First-principles data

1. Ag2CuGd3O6 [C2/m]: PBEsol volume 16.5 Å³ per atom
2. LaZnGe [P-6m2]: HSEsol volume 22.6 Å³ per atom
3. Cu9Au2Al [P-3m1]: MACE-MPA-0 (machine-learned potential) volume 13.3 Å³ per atom
4. rock-salt BaO [Fm-3m], +2.4% uniaxial strain along [001]: HSE06 volume 21.4 Å³ per atom
5. GaAl3AsBi3 [P3m1]: MACE-MPA-0 (machine-learned potential) volume 31.1 Å³ per atom
6. SnHgAg2S2Se2 [Fmm2], -2.4% biaxial strain in the (001) plane: LDA volume 24.5 Å³ per atom
7. ordered Mg0.25Hg0.25Zn0.25Cd0.25Te [Cm], -2% biaxial strain in the (010) plane: HSE06 volume 32.6 Å³ per atom
8. Hf2AuCu [P4/mmm]: r²SCAN volume 18.0 Å³ per atom
9. Mg2SiO4 [P-3m1], -2.4% uniaxial strain along [1-100]: rigid-ion Morse (force field) volume 10.7 Å³ per atom; vs measured: unstrained Mg2SiO4 (Pnma): volume = 10.34 Å³/atom (diffraction)
10. ordered In0.5Ga0.25Al0.25N [R3m]: PBEsol volume 13.1 Å³ per atom
11. SnCu2Ca [P4/mmm]: PBEsol volume 18.5 Å³ per atom
12. Pb3MgS2Se2 [R-3m]: r²SCAN volume 25.7 Å³ per atom